{"compound": "NbReOs2", "space_group": "P4/mmm", "method": "r2SCAN", "V/N [Å^3/atom]": 15}
{"compound": "ordered MnSe0.5S0.5", "space_group": "P-6m2, no. 187", "method": "r2SCAN+rVV10", "V/N [Å^3/atom]": 18}
{"compound": "zincblende AlP", "method": "HSEsol", "calculated E_g^dir [eV]": 4.19, "calculated density [g/cc]": 2.37, "energy relative to competing phases [meV/atom]": -523, "experiment": "smallest direct gap = 3.62 eV (experimental value from Madelung's handbook), density = 2.38 g/cm³ (298 K)"}
{"compound": "spinel VMg2O4", "method": "r2SCAN", "calculated density [g/cc]": 3.76, "energy relative to competing phases [meV/atom]": 45, "energy of cohesion [eV atom⁻¹]": 5.59, "experiment": "density = 3.66 g/cm³ (spinel, X-ray density)"}
{"compound": "MoFe3Si6 (molybdenum iron silicide)", "space_group": "P-4c2, no. 116", "method": "r2SCAN", "ΔH_f [eV atom⁻¹]": -0.1}
{"compound": "B1 NaI", "method": "r2SCAN+rVV10", "calculated energy band gap [eV]": 4.5, "experiment": "band gap = 5.9 eV"}
{"compound": "ZnHfB2O6", "space_group": "P-31c, no. 163", "method": "PBE", "ΔH_f [eV atom⁻¹]": -2.5}
{"compound": "Sr2NiNbO6 (strontium nickel niobium oxide)", "space_group": "I4/m, no. 87", "method": "r2SCAN", "remark": "the magnetic order is undecided", "magnetic moment per atom [μ_B/atom]": 0.0}
{"compound": "LiCu3O2 (lithium copper oxide)", "space_group": "Ibam, no. 72", "method": "PBE", "ΔH_f [eV atom⁻¹]": -0.8}
{"compound": "Sr2AlRuO6 (strontium aluminum ruthenium oxide)", "space_group": "Fm-3m, no. 225", "method": "r2SCAN", "calculated density [g/cc]": 5.81, "energy of cohesion [eV atom⁻¹]": 5.67}
{"compound": "Na3AlAs2 (sodium aluminum arsenide)", "space_group": "Ibam, no. 72", "method": "DD-RSH-CAM with spin-orbit coupling", "calculated energy by which the lowest direct gap exceeds the band gap with the DD-RSH-CAM functional [eV]": 0.06}
{"compound": "KMgScF6 (potassium magnesium scandium fluoride)", "space_group": "P4mm, no. 99", "method": "r2SCAN", "ΔH_f [eV atom⁻¹]": -3.8}
{"compound": "TlMn2AsTe", "space_group": "Cmcm, no. 63", "method": "HSE06", "calculated E_g^dir [eV]": 1.41}
{"compound": "intermetallic Li4BaBi2", "space_group": "R-3m, no. 166", "method": "HSEsol", "calculated E_g^dir [eV]": 1.23, "calculated SOC-corrected band gap [eV]": 0.20, "calculated density [g/cc]": 5.48, "energy relative to competing phases [meV/atom]": -9}
{"compound": "anti-K2NiF4-type Bi2Ca4O", "method": "DD-r2SCANH with spin-orbit coupling", "calculated energy band gap [eV]": 1.1}
{"compound": "VMnSiO4", "space_group": "Imma, no. 74", "method": "r2SCAN+U", "V/N [Å^3/atom]": 10}
{"compound": "Al2Ga2SeS3", "space_group": "P3m1, no. 156", "method": "r2SCAN+rVV10", "magnetic moment per atom [μ_B/atom]": 0.0}
{"compound": "PaHfS4 (protactinium hafnium sulfide)", "space_group": "C2/m, no. 12", "method": "r2SCAN+rVV10", "remark": "the magnetic order is undecided", "magnetic moment per atom [μ_B/atom]": 0.2}
{"compound": "Fe6Rh2N (iron rhodium nitride)", "space_group": "I4/mmm, no. 139", "method": "r2SCAN", "calculated density [g/cc]": 8.43, "energy relative to competing phases [meV/atom]": 128, "energy of cohesion [eV atom⁻¹]": 4.89, "N(E_F) [per eV per atom]": 0.49}
{"compound": "Cs2CuScBr6", "space_group": "Fm-3m", "method": "r2SCAN", "electronic part of the relative permittivity at the r²SCAN level": 4.22}
{"compound": "ordered Hg0.5Cd0.5S", "space_group": "P-4m2, no. 115", "method": "r2SCAN", "incompressibility [GPa]": 59}
{"compound": "Ag2SrZrO4 (silver strontium zirconium oxide)", "space_group": "C2/m, no. 12", "method": "PBE", "calculated density [g/cc]": 5.55, "energy relative to competing phases [meV/atom]": 61, "energy of cohesion [eV atom⁻¹]": 5.20}
{"compound": "Ba2MgF6 (barium magnesium fluoride)", "space_group": "I4/mmm, no. 139", "method": "DD-r2SCANH with spin-orbit coupling", "bandgap difference (lowest direct − fundamental, DD-r2SCANH) [eV]": 0.03}
{"compound": "Bi2O3 (bismuth oxide)", "space_group": "P21/m, no. 11", "method": "r2SCAN+rVV10", "modulus of rigidity (G) [GPa]": 21, "E-modulus [GPa]": 55, "experiment": "Bi2O3 (β (tetragonal)): Young's modulus = 90 GPa (490 nm film on fused quartz, (021) oriented, nanoindentation)"}
{"compound": "LiCaFeF6 (lithium calcium iron fluoride)", "space_group": "P42nm, no. 102", "method": "r2SCAN", "V/N [Å^3/atom]": 13}
{"compound": "ZrTaAs", "space_group": "I4/mmm", "method": "r2SCAN", "V/N [Å^3/atom]": 18}
{"compound": "Ti4Nb3Ga2", "space_group": "I4/mmm", "method": "r2SCAN", "calculated density [g/cc]": 6.72, "energy relative to competing phases [meV/atom]": 48, "energy of cohesion [eV atom⁻¹]": 5.13, "N(E_F) [per eV per atom]": 1.01}
{"compound": "TlFe2S3", "space_group": "Cmcm", "method": "a test of r2SCAN's magnetic order (no splitting calculated)", "average altermagnetic splitting ⟨ΔE⟩ from HSE06 [eV]": 0.000}
{"compound": "CuTiCl6 (copper titanium chloride)", "space_group": "P-421m, no. 113", "method": "r2SCAN+U", "ΔH_f [eV atom⁻¹]": -1.3}
{"compound": "IrAsS", "space_group": "Pca21, no. 29", "method": "PBE", "calculated density [g/cc]": 9.96, "energy relative to competing phases [meV/atom]": -139, "energy of cohesion [eV atom⁻¹]": 5.03, "experiment": "IrAsS (pyrite-type derivative): density = 10.23 g/cm³ (298 K, X-ray density)"}
{"compound": "Os2TiSn", "space_group": "Fm-3m", "method": "HSE06", "calculated energy band gap [eV]": 0.7}
{"compound": "Cu2ZnAl2Se5 (copper zinc aluminum selenide)", "space_group": "C222, no. 21", "method": "r2SCAN", "V/N [Å^3/atom]": 22}